First-principles data

With r2SCAN, we obtain for β-GaN (+1.5% uniaxial strain along [111]) a calculated lowest direct band-gap energy E_dir of 2.009 eV. Experiment gives unstrained GaN (cubic, F-43m) a band gap of 3.23 eV (300 K).
Calculations on BeZn4Se5 [R3m] with HSE06 yield a calculated lowest direct band-gap energy E_dir of 2.755 eV.
With mBEEF, we obtain for In2Cd2Ag2TeSe5 [P1, triclinic] a calculated lowest direct band-gap energy E_dir of 0.313 eV.
With HSE06, we obtain for GeP [P-3m1, trigonal] (on the lattice of SiP) a calculated lowest direct band-gap energy E_dir of 2.304 eV. When unstrained GeP (C2/m) is measured, the band gap is 0.9 eV.
With MGGAC, we obtain for InS [P63/mmc] a calculated lowest direct band-gap energy E_dir of 1.973 eV. When InS (β, orthorhombic) is measured, the smallest direct gap is 2.58 eV.
Calculations on AlRbTe2 [I4/mcm, tetragonal] with TPSS yield a calculated lowest direct band-gap energy E_dir of 2.105 eV.
With HSE06, we obtain for Ga2ZnGeN4 [I-42m, tetragonal] (on the lattice of ZnAl2GeN4) a calculated lowest direct band-gap energy E_dir of 3.327 eV. Experimentally, unstrained Ga2ZnGeN4 (alloy, P63mc) has a band gap of 3.02 eV.
Calculations on BaIn2O4 [P6322] with r2SCANh+SOC yield a calculated lowest direct band-gap energy E_dir of 2.635 eV. Experiment gives BaIn2O4 (monoclinic, P21/c) a band gap of 2.8 eV (powder, diffuse reflectance).
With vdW-DF3-opt1, we obtain for Na2RbP [Fm-3m, cubic] a calculated lowest direct band-gap energy E_dir of 0.939 eV.
With GW (G0W0@HSE06), we obtain for Cu2Sc2Ba3O5S2 [I4/mmm, tetragonal] (-1.5% uniaxial strain along [001]) a calculated lowest direct band-gap energy E_dir of 3.269 eV. Experimentally, unstrained Cu2Sc2Ba3O5S2 (I4/mmm) has a band gap of 3.27 eV (powder, diffuse reflectance).
With HSE06, we obtain for TiSe2 [Pbcn, orthorhombic] a calculated lowest direct band-gap energy E_dir of 0.646 eV. Experiment gives TiSe2 (P-3c1) a band gap of 0.09 eV (film, 3 layers, 10 K, ARPES).
With HSE06, we obtain for AlInAsSb [Pmm2, orthorhombic] (+2.4% uniaxial strain along [010], other dimensions held) a calculated lowest direct band-gap energy E_dir of 0.524 eV.